Simulation summary

With HSE06, we obtain for ZrPdAg(11-20) in P6_3/mmc, no. 194 (t_film = 9.4 Å) a work function Φ of 4.0 eV.

Calculations on NiCuSb2 in P-3m1 with LDA yield an average volume per atom of 18 A^3/atom. Measurements on it find a volume of 18.26 Å³/atom (diffraction).

With HSE06, we obtain for a neutral nitrogen monovacancy (V_N) in Zr3PtN in Cmcm, no. 63 (30-atom supercell) a density of states within about 0.4 eV of the Fermi energy of 0.438 states/eV per atom.

Calculations on CoAu5 in P4/mmm, no. 123 with r2SCAN (remark: without LO-TO splitting) yield a highest optical phonon frequency at Γ of 207 1/cm.

With r2SCAN, we obtain for Zn substituting for Cd in Na2CdSTe in P3m1 (1 in 9) a ΔE_sub of 0.0 eV.

With r²SCAN+SOC, we obtain for a neutral gallium monovacancy (V_Ga) (13-fold site) in BaIr2PdGa4 in R-3m, no. 166 (32-atom supercell) a density of states within about 0.4 eV of the Fermi energy of 0.440 states/eV per atom.

Calculations on BeCdSSe(11-20) in P3m1, no. 156 (t_film = 13.3 Å) with PBEsol+D3(BJ) yield a valence band maximum below the vacuum level of 5.2 eV.

Calculations on a neutral zinc monovacancy (V_Zn) in Ba4Au3Zn in Pmm2, no. 25 (32-atom supercell) with vdW-DF3-opt2 yield a density of states within about 0.4 eV of the Fermi energy of 0.786 states/eV per atom.